crystal	space group	system	measured	method	remark	result
PH2F3	Cmcm	at 1 GPa	-	rVV10	-	average volume per atom 11 Å³/atom
Sc₂AlC MAX phase	-	-	-	DFT-LDA	-	E_f -0.5 eV/atom
gallium mononitride	P4₂/mnm	-	GaN (P63mc): longitudinal speed of sound 7.799 km/s (single crystal, average of measured single-crystal elastic constants), transverse speed of sound 4.44 km/s (from the single-crystal elastic constants); GaN (wurtzite, P63mc): Poisson's ratio 0.23, Vickers hardness 12 GPa (single crystal, 2 N load, average, as-grown, Vickers indentation), Debye temperature 600 K	PET-OMAD-S (machine-learned potential)	-	elastic stiffness coefficient c44 81.99 GPa; Poisson's ratio ν_H in the Hill approximation 0.288; H_V (empirical estimate) 12.58 GPa; polycrystalline longitudinal elastic wave velocity v_l 6.931 km/s; transverse wave speed c_T in a polycrystalline solid 3.779 km/s; Debye characteristic temperature from elastic data 549.4 K
anticotunnite dilithium oxide	-	+1% uniaxial strain along [010]	unstrained Li2O (Fm-3m): volume 8.23 Å³/atom (diffraction)	r²SCAN	-	average volume per atom 8 Å³/atom
ZrTiGe2O8	Immm	at 2.5 GPa	-	PET-OMat-S (machine-learned potential)	-	lowest optical phonon frequency at Γ (imaginary shown as negative) 38.60 cm^-1
Cd₂MnI₅Cl	Cm	+3% uniaxial strain along [100]	-	r²SCAN	-	max. atomic spin moment m_s 4.538 μ_B
AlB2-type niobium diboride	-	-1.6% biaxial strain in the (10-10) plane	-	PBEsol+DMFT	-	largest long-lived d-shell local moment in the paramagnetic state 0.042 μ_B; maximum instantaneous local moment of a d shell 1.676 μ_B; quasiparticle mass enhancement 1/Z 1.060
Mg2FeH6	Fm-3m	at 10 GPa	-	GGA-PBEsol	-	arithmetic mean of the Voigt and Reuss shear moduli 80.74 GPa; polycrystalline Young's modulus (Hill) 198.3 GPa; elastic stiffness coefficient c11 223.7 GPa; elastic stiffness coefficient c12 70.67 GPa; elastic stiffness coefficient c44 83.68 GPa
copper chromium diselenide	R3m	-	-	mTASK	-	magnetic moment per atom 0.8 Bohr magnetons per atom
YBi3O4Se2	Amm2	+1% biaxial strain in the (001) plane	-	DFT-LDA	-	computed band-gap energy 1.2 eV
WPtAg	P4/nmm	+2.4% biaxial strain in the (001) plane, other dimensions held	-	r²SCAN	without LO-TO splitting	maximum zone-center phonon frequency (no LO-TO splitting) 206 cm^-1
Ag₃SeF₂	Immm	-	-	GGA-PBEsol	-	Debye characteristic temperature from elastic data 119.5 K
lanthanum nickel borocarbide	I4/mmm	-	-	HSE	-	lowest optical phonon frequency at Γ (imaginary shown as negative) 144.5 cm^-1
In₄Al₂PBi₅	P3m1	-	-	rVV10	-	E_f 0.1 eV/atom
TaV3In2C2	P3m1	-	-	PET-MAD-S 1.6 (machine-learned potential)	-	lowest optical phonon frequency at Γ (imaginary shown as negative) 64.45 cm^-1
cubic double perovskite strontium aluminum tantalate	-	+2% biaxial strain in the (110) plane	-	GGA-PBEsol	-	average volume per atom 12 Å³/atom
Ti₂Ni₂InBi	I-42d	-	-	GGA-PBEsol	doubtful	CBM effective mass 0.76 m_e
3R-MoS2	R3m	-2% uniaxial strain along [1-100]	unstrained MoS2 (P63/mmc): highest zone-centre phonon 470 cm⁻¹ (300 K, infrared reflectivity)	GFN1-xTB (tight binding)	doubtful: it relaxed to a cell whose proportions differ from the given one's by over 8%; without LO-TO splitting	maximum zone-center phonon frequency (no LO-TO splitting) 407 cm^-1
VGe2	I4/mmm	-	-	MACE-MPA-0 (machine-learned potential)	-	E_f -0.1 eV/atom
Y₃OsZn₂	P4/mmm	-	-	PET-OMat-S (machine-learned potential)	-	E_f -0.3 eV/atom
CsScS₂	P-3m1	-	-	GGA-PBEsol	-	mean long-wavelength refractive index 2.475
Rh₃Pd₃Zn₃InGa₂	Cmm2	-	-	r2SCAN+SOC	-	electronic density of states near the Fermi level (within about 0.4 eV) 0.328 states/eV per atom; energy of mixing ΔE_mix (reference states: RhPdZnGa and RhPdZnIn, both in space group P4mm) 17.32 meV atom⁻¹
MgPtPd₂	P4/mmm	-	-	PET-OMAD-S (machine-learned potential)	-	elastic stiffness coefficient c44 97.73 GPa; Poisson's ratio ν_H in the Hill approximation 0.342; polycrystalline longitudinal elastic wave velocity v_l 4.564 km/s; transverse wave speed c_T in a polycrystalline solid 2.239 km/s; Debye characteristic temperature from elastic data 304.3 K
Ba2H3Br	P-3m1	+3% shear strain between [11-20] and [1-100]	-	PBE0	-	computed minimum vertical band gap 4.106 eV
Ba2ZrTiSe6	Fm-3m	-	-	GGA-PBEsol	-	polycrystalline longitudinal elastic wave velocity v_l 4.361 km/s; transverse wave speed c_T in a polycrystalline solid 2.315 km/s; Debye characteristic temperature from elastic data 258.9 K
TaP	I41md	-0.8% biaxial strain in the (001) plane	-	MACE-MPA-0 (machine-learned potential)	-	average volume per atom 15 Å³/atom
CrCuSe₄	P2/m	-	-	GAM	-	electronic density of states near the Fermi level (within about 0.4 eV) 0.337 states/eV per atom; max. atomic spin moment m_s 3.407 μ_B
stannite-type Cu₂HgSnSe₄	-	-	-	BLYP	doubtful: it includes the strain energy of another functional's geometry	E_f -0.2 eV/atom
Sc₄C₂SSe	P-6m2	-	-	HSE	-	E_f -1.5 eV/atom
Al₂PAs	R3m	-	-	GGA-PBEsol	-	CBM effective mass 0.31 m_e
RbBaBi	P4/nmm	-	-	GGA-PBEsol	-	average volume per atom 52 Å³/atom
Rb₂GeSeTe	P2₁/m	-	-	r²SCAN	-	total (electronic + ionic) dielectric constant 9